{"formula": "intermetallic ZrRhGa", "sg": "#62", "xc": "HSE06", "theoretical band gap [eV]": 0.00}
{"formula": "RuWO4", "sg": "Cmmm", "xc": "WC", "theoretical band gap [eV]": 0.00}
{"formula": "tin mercury zinc sulfide (SnHgZn2S4)", "sg": "#121", "xc": "WC", "theoretical band gap [eV]": 1.27}
{"formula": "3R β-CuCNS", "xc": "WC", "theoretical band gap [eV]": 2.13, "experiment": "band gap = 3.6 eV (beta, hexagonal (rhombohedral), powder, UV-visible absorption)"}
{"formula": "S", "sg": "#15", "xc": "HSE06+D3", "theoretical band gap [eV]": 2.96, "experiment": "S (Fddd): band gap = 2.5 eV"}
{"formula": "InAl3SbAs3", "sg": "P3m1", "case": "-2% biaxial strain in the (0001) plane", "xc": "AM05", "theoretical band gap [eV]": 0.56}
{"formula": "hexagonal WC", "sg": "#187", "case": "+1.5% [11-20] uniaxial strain", "xc": "HSE12s", "theoretical band gap [eV]": 0.00, "experiment": "unstrained WC (P-6m2): band gap = 0 eV (a metal, no gap)"}
{"formula": "SnGeO2", "sg": "Pc", "case": "-0.5% biaxial strain in the (010) plane", "xc": "DD-RSH-CAM", "theoretical band gap [eV]": 2.76}